Computed values

Within GGA-PBE, the Pt-Fe compound PtFe (Pm-3m, No. 221) (remark: not the ground state) is found to have a magnetic moment of 1.72 μ_B/atom. As measured, PtFe (P4/mmm) has a net moment of 1.7 μB/atom.
Within revPBE, MnSe2 (manganese diselenide) (Pa-3, No. 205) is found to have a magnetic moment of 0.35 μ_B/atom. As measured, MnSe2 (P-3m1) has a saturation moment per atom of 1.3 μB (monolayer, film, approximate, MBE-grown on GaSe-seeded GaAs).